Calculated properties

crystal; space group; system; theory; calculated energy band gap [eV]; experiment
VWSe2Te2; P3m1; -; HSE06; 0.00; -
SrMgZnN2; I4mm; -; HSE06; 0.89; -
HfPbO3; R3m; -; HSE06; 4.13; HfPbO3 (perovskite, Pbam): band gap = 3.4 eV (optical measurement)
La4C4S3O; Cm; -; RS-DDH+SOC; 3.27; -
Ge2Si; P3m1; -0.75% biaxial strain in the (0001) plane; HSEsol; 0.95; -
α-SnSe; -; under +6.75% shear between [010] and [100]; LDA; 0.53; unstrained SnSe (orthorhombic GeSe-type, Pnma): band gap = 0.92 eV
Au2CuY; P4/mmm; -; r2SCAN; 0.00; -
Al4TeSeS2; R3m; at a pressure of 4 GPa; HSE06+D3(BJ); 0.62; -
Al3Cu2Rh; P-3m1; -; mBEEF; 0.00; -
Cd5STe4; I-4; under +2.25% shear between [001] and [110]; r2SCAN; 1.12; -
WNb; Cmme; -; HSE06; 0.00; -
Sn2CdMgP2As2; P1; -; HSE06; 1.21; -